At the DFT-PBEsol level, HfPdAl in #216 (in the HfAuAl lattice) (remark: without LO-TO splitting) shows a highest phonon wavenumber at q = 0 (without LO–TO splitting) of 230 1/cm. According to PET-OMat-S (machine-learned potential), ScIn₃O₆ in #146 (remark: without LO-TO splitting) has a highest phonon wavenumber at q = 0 (without LO–TO splitting) of 582 1/cm. According to MACE-MPA-0 (machine-learned potential), LiPbSn in #194 (remark: without LO-TO splitting) has a highest phonon wavenumber at q = 0 (without LO–TO splitting) of 191 1/cm. According to DFT (LDA), wurtzite SiGe in #186 (+1.2% [112̄0] uniaxial strain) (remark: without LO-TO splitting) has a highest phonon wavenumber at q = 0 (without LO–TO splitting) of 412 1/cm. Experimentally, Si0.5Ge0.5 (diamond-type random alloy, Fd-3m) has a highest zone-centre phonon of 490 cm⁻¹ (film, 300 K, Raman scattering). At the EAM (force field) level, NiAg in #187 (remark: without LO-TO splitting) shows a highest phonon wavenumber at q = 0 (without LO–TO splitting) of 226 1/cm. At the PBE+D3(BJ) level, Al₂NP in #187 (remark: doubtful: it relaxed to a cell whose proportions differ from the given one's by over 8%; without LO-TO splitting) shows a highest phonon wavenumber at q = 0 (without LO–TO splitting) of 742 1/cm. At the PET-OMat-S (machine-learned potential) level, RuSbAs in #31 (remark: without LO-TO splitting) shows a highest phonon wavenumber at q = 0 (without LO–TO splitting) of 266 1/cm. At the PET-OMAD-S (machine-learned potential) level, PdAuSb₈ in #21 (remark: without LO-TO splitting) shows a highest phonon wavenumber at q = 0 (without LO–TO splitting) of 124 1/cm. At the GFN1-xTB (tight binding) level, Ga₅AlPAs₅ in #156 (remark: without LO-TO splitting) shows a highest phonon wavenumber at q = 0 (without LO–TO splitting) of 332 1/cm. According to DFT-PBE, B2 TiZn (remark: without LO-TO splitting) has a highest phonon wavenumber at q = 0 (without LO–TO splitting) of 221 1/cm. At the DFT-r2SCAN level, hcp hafnium (+1.5% biaxial strain in (101̄0), no Poisson relaxation) (remark: without LO-TO splitting) shows a highest phonon wavenumber at q = 0 (without LO–TO splitting) of 88 1/cm. According to SevenNet-l3i5 (machine-learned potential), Hf₃Mo₃C₄Si₂ in #164 (remark: without LO-TO splitting) has a highest phonon wavenumber at q = 0 (without LO–TO splitting) of 619 1/cm. According to PET-OMat-S (machine-learned potential), GaAlNP in #156 (remark: without LO-TO splitting) has a highest phonon wavenumber at q = 0 (without LO–TO splitting) of 646 1/cm. At the DFT-PBEsol level, w-boron nitride ((101̄0) in-plane biaxial strain of -3%) (remark: without LO-TO splitting) shows a highest phonon wavenumber at q = 0 (without LO–TO splitting) of 1165 1/cm. Experiment gives unstrained BN (hexagonal, AA' stacking, P63/mmc) a highest zone-centre phonon of 1366 cm⁻¹ (Raman spectroscopy). According to SevenNet-l3i5 (machine-learned potential), TiMo in Cmmm (-0.5% uniaxial strain along [010]) (remark: without LO-TO splitting) has a highest phonon wavenumber at q = 0 (without LO–TO splitting) of 225 1/cm. According to PET-OMAD-S (machine-learned potential), zincblende gallium(III) nitride in #216 (remark: without LO-TO splitting) has a highest phonon wavenumber at q = 0 (without LO–TO splitting) of 530 1/cm. As measured, it has a highest zone-centre phonon of 552 cm⁻¹. According to PET-OMat-S (machine-learned potential), InGaNAs in #25 (remark: without LO-TO splitting) has a highest phonon wavenumber at q = 0 (without LO–TO splitting) of 424 1/cm. According to DFT-r2SCAN, sodium phosphide in #225 (remark: without LO-TO splitting) has a highest phonon wavenumber at q = 0 (without LO–TO splitting) of 208 1/cm. At the DFT-PBEsol level, O3-NaScO₂ ((0001) in-plane biaxial strain of +1.5%) (remark: without LO-TO splitting) shows a highest phonon wavenumber at q = 0 (without LO–TO splitting) of 514 1/cm. At the r²SCAN+rVV10 level, Al₄TeSe₂S in #156 (remark: without LO-TO splitting) shows a highest phonon wavenumber at q = 0 (without LO–TO splitting) of 462 1/cm. According to DFT-r2SCAN, Ga₂InSbAs₂ in #156 (remark: without LO-TO splitting) has a highest phonon wavenumber at q = 0 (without LO–TO splitting) of 245 1/cm. At the MACE-MPA-0 (machine-learned potential) level, Zn₂Ta₂O₇ in #12 (remark: without LO-TO splitting) shows a highest phonon wavenumber at q = 0 (without LO–TO splitting) of 872 1/cm. According to PET-OMat-S (machine-learned potential), BePr₃PS₄ in #215 (remark: without LO-TO splitting) has a highest phonon wavenumber at q = 0 (without LO–TO splitting) of 550 1/cm. According to DFT-PBEsol, Ti₂CSn MAX phase in #194 ((0001) in-plane biaxial strain of -0.8%) (remark: without LO-TO splitting) has a highest phonon wavenumber at q = 0 (without LO–TO splitting) of 639 1/cm.